Calculated properties

When CaIn2SnO6 (R3) (at 9 GPa) is calculated with PET-OMat-S (machine-learned potential) (remark: without LO-TO splitting), the highest-frequency Γ mode without LO–TO splitting is 622 1/cm.

We ran PBEsol on NbZrMo4 (F-43m) (remark: without LO-TO splitting) and found that its highest-frequency Γ mode without LO–TO splitting is 352 1/cm.

We ran r2SCAN on the In-Bi compound In₃Bi₂ (P-3m1) (remark: without LO-TO splitting) and found that its highest-frequency Γ mode without LO–TO splitting is 105 1/cm.

When the Ti-Rh-Cu-Al compound TiRhCu₂Al₈ (P422) is calculated with PET-OMat-S (machine-learned potential) (remark: without LO-TO splitting), the highest-frequency Γ mode without LO–TO splitting is 340 1/cm.

We ran r2SCAN on Ga₃InNAs₃ (Pm) (+1% biaxial strain parallel to (010)) (remark: without LO-TO splitting) and found that its highest-frequency Γ mode without LO–TO splitting is 535 1/cm.

When Pb₄Zr₃O₁₀ (lead zirconium oxide) (I4/mmm) (in the unit cell of Ba₄Zr₃O₁₀) is calculated with PBEsol (remark: without LO-TO splitting), the highest-frequency Γ mode without LO–TO splitting is 654 1/cm.

When CsLuTeSe (R3m) is calculated with r2SCAN (remark: without LO-TO splitting), the highest-frequency Γ mode without LO–TO splitting is 159 1/cm.

When ReMo₂SSe₅ (Cm) is calculated with r2SCAN+D3(BJ) (remark: without LO-TO splitting), the highest-frequency Γ mode without LO–TO splitting is 387 1/cm.

When TiCu2Al (Fm-3m) (-3% uniaxial strain along [110]) is calculated with EAM (force field) (remark: without LO-TO splitting), the highest-frequency Γ mode without LO–TO splitting is 268 1/cm.

We ran PET-MAD-S 1.6 (machine-learned potential) on MgHgS₂ (magnesium mercury sulfide) (P3m1) (remark: without LO-TO splitting) and found that its highest-frequency Γ mode without LO–TO splitting is 359 1/cm.

We ran GFN1-xTB (tight binding) on germanium carbide (GeC) (Imm2) (remark: without LO-TO splitting) and found that its highest-frequency Γ mode without LO–TO splitting is 954 1/cm.

We ran PBEsol+D3 on LiCaP (lithium calcium phosphide) (P6₃/mmc) (remark: without LO-TO splitting) and found that its highest-frequency Γ mode without LO–TO splitting is 495 1/cm.

When hexagonal CoMnGe (+1.6% biaxial strain parallel to (10-10)) is calculated with r2SCAN (remark: without LO-TO splitting), the highest-frequency Γ mode without LO–TO splitting is 282 1/cm.

We ran r2SCAN on Cu₂AgSbSe₄ (I-42m) (remark: without LO-TO splitting) and found that its highest-frequency Γ mode without LO–TO splitting is 216 1/cm.

When Zn₄BeSe₃Te₂ (Imm2) is calculated with PET-OMat-S (machine-learned potential) (remark: without LO-TO splitting), the highest-frequency Γ mode without LO–TO splitting is 471 1/cm.

We ran HSE06 on LuWO₄ (lutetium tungsten oxide) (Cmmm) (remark: without LO-TO splitting) and found that its highest-frequency Γ mode without LO–TO splitting is 832 1/cm.

We ran r2SCAN on the Rh-In compound RhIn₂ (Fm-3m) (in the unit cell of AuIn₂) (remark: without LO-TO splitting) and found that its highest-frequency Γ mode without LO–TO splitting is 113 1/cm.

We ran PET-OMAD-S (machine-learned potential) on In₄PBiSb₂ (R3m) (remark: without LO-TO splitting) and found that its highest-frequency Γ mode without LO–TO splitting is 293 1/cm.

We ran EAM (force field) on the Ti-Cu-Al compound Ti₂CuAl₃ (R-3m) (+0.75% biaxial strain parallel to (11-20)) (remark: doubtful: it relaxed to a cell whose proportions differ from the given one's by over 8%; without LO-TO splitting) and found that its highest-frequency Γ mode without LO–TO splitting is 428 1/cm.

We ran MACE-MPA-0 (machine-learned potential) on Zn₄CdS₃Se₂ (R3m) (remark: without LO-TO splitting) and found that its highest-frequency Γ mode without LO–TO splitting is 309 1/cm.

When strontium orthogermanate (Sr₂GeO₄) (Ama2) (-1% biaxial strain parallel to (010)) is calculated with PBEsol (remark: without LO-TO splitting), the highest-frequency Γ mode without LO–TO splitting is 732 1/cm.

When SnCdCu₂STe₃ (Cm) (at 0.5 gigapascals) is calculated with MACE-MPA-0 (machine-learned potential) (remark: without LO-TO splitting), the highest-frequency Γ mode without LO–TO splitting is 270 1/cm.

When the Ni-Au-Sn compound Ni₂AuSn₂ (P3m1) is calculated with HSE06 (remark: without LO-TO splitting), the highest-frequency Γ mode without LO–TO splitting is 238 1/cm.

We ran PBEsol on M-type LuTaO4 (C2/c) (remark: without LO-TO splitting) and found that its highest-frequency Γ mode without LO–TO splitting is 809 1/cm.

We ran PBEsol on PbSnGe₂Si₈ (P1) (+1.2% biaxial strain parallel to (010)) (remark: without LO-TO splitting) and found that its highest-frequency Γ mode without LO–TO splitting is 484 1/cm.

We ran HSE06 on CuGeSbTe (R3m) (in the unit cell of CuGeAsTe) (remark: without LO-TO splitting) and found that its highest-frequency Γ mode without LO–TO splitting is 284 1/cm.

When Nb3Se2Te4 (P3m1) is calculated with rVV10 (remark: without LO-TO splitting), the highest-frequency Γ mode without LO–TO splitting is 258 1/cm.

When Cd₃Be₂STe₄ (Imm2) is calculated with r2SCAN (remark: without LO-TO splitting), the highest-frequency Γ mode without LO–TO splitting is 516 1/cm.

When the Cu-Ag compound CuAg (P-6m2) is calculated with PBEsol (remark: without LO-TO splitting), the highest-frequency Γ mode without LO–TO splitting is 218 1/cm.

When CsRb₃Te₂ (cesium rubidium telluride) (P-4m2) is calculated with r2SCAN (remark: without LO-TO splitting), the highest-frequency Γ mode without LO–TO splitting is 85 1/cm.

When gamma-nitrogen (at 2 gigapascals) is calculated with CHGNet 0.3.0+D3(BJ) (machine-learned potential) (remark: without LO-TO splitting), the highest-frequency Γ mode without LO–TO splitting is 2399 1/cm. Experiment gives N2 (Pa-3) at ambient pressure a highest zone-centre phonon of 2328 cm⁻¹ (Raman).

We ran PBEsol on NbMoN (niobium molybdenum nitride) (P4/nmm) (-2% biaxial strain parallel to (001)) (remark: without LO-TO splitting) and found that its highest-frequency Γ mode without LO–TO splitting is 573 1/cm.